Simulation summary

Compound  Space group  System  Method  Remark  Result  lab value
tetrataenite (NiFe)  -  uniaxially strained by +1% along [100]  optB88-vdW  -  net magnetization 1.62 μB/atom  unstrained NiFe (alloy, Fm-3m): saturation moment per atom 1.64 μB (magnetic induction)
zinc-blende AlSb  -  -  DFT-PBE  -  G_VRH 29.06 GPa; Young's modulus E in the Hill approximation 72.94 GPa; stiffness matrix element C11 76.92 GPa; stiffness matrix element C12 35.96 GPa; stiffness matrix element C44 36.74 GPa  shear modulus 31.9 GPa, Young's modulus 79.4 GPa (zincblende, isotropic polycrystal average), C11 89.39 GPa (sphalerite, 300 K, ultrasonic wave propagation), C12 43.41 GPa (single crystal, 298 K), C44 41.5 GPa (300 K)
orthorhombic ZnSiN2  Pna21  +1.5% uniaxial strain along [100], other dimensions held  DFT-PBE  -  directional harmonic mean hole mass ⟨1/mh*⟩⁻¹ 1.145 m_0  -
Al2 Rh1 Ru1  P4/mmm  -  DFT-PBEsol  -  stiffness matrix element C13 142.5 GPa; stiffness matrix element C33 364.9 GPa; stiffness matrix element C44 128.6 GPa; VRH Poisson's ratio 0.263; longitudinal wave velocity of the polycrystalline aggregate 6.839 km/s; vt (polycrystal) 3.880 km/s  -
Ge1 N4 Si2  P21/m  uniaxially strained by +0.8% along [010]  DFT-PBEsol  -  computed direct gap Eg,dir 3.751 eV  -
Ir1 Pt2 Si4 Ti1  Pm  -  r²SCAN+rVV10  doubtful  D(E) averaged from about 0.2 eV below to about 0.2 eV above EF 0.272 states/eV per atom  -
GeZr2O6  C2  -  DFT-PBE  -  lowest zone-center optical phonon frequency (negative if imaginary) 67.85 1/cm; mean high-frequency relative permittivity 2.843; orientationally averaged refractive index in the long-wavelength limit 1.686  -
Be1 Fe1 Ni2  P4/mmm  (001) in-plane biaxial strain of +2.25%, no out-of-plane cell relaxation  DFT-PBE  -  average nearest-neighbor distance 2.353 angstrom; shortest Fe–X distance (X in the first shell) 2.552 angstrom; longest Fe bond length in the first coordination shell 2.584 angstrom  -
Hg3 Pb2 S4 Se1  Imm2  -  DFT-PBEsol  doubtful  directional harmonic mean hole mass ⟨1/mh*⟩⁻¹ 0.483 m_0  -
Al4 N3 P1  P-43m  -  PET-MAD-S 1.6 (machine-learned potential)  -  G_VRH 101.1 GPa; Young's modulus E in the Hill approximation 253.0 GPa; stiffness matrix element C11 256.4 GPa; stiffness matrix element C12 125.7 GPa; stiffness matrix element C44 135.5 GPa; VRH Poisson's ratio 0.251  -
Ge1 O6 Ti2  C2  at the lattice parameters of HfTi2O6  DFT-PBEsol  -  computed band gap 3.21 eV  -
PbGeP2  P3m1  -  r²SCAN+D3(BJ)  -  cell parameter a 3.801 angstrom; c-axis lattice parameter 8.684 angstrom; ρ 5.224 g cm⁻³; average nearest-neighbor distance 2.406 angstrom; shortest P–X distance (X in the first shell) 2.292 angstrom; longest P bond length in the first coordination shell 2.407 angstrom  -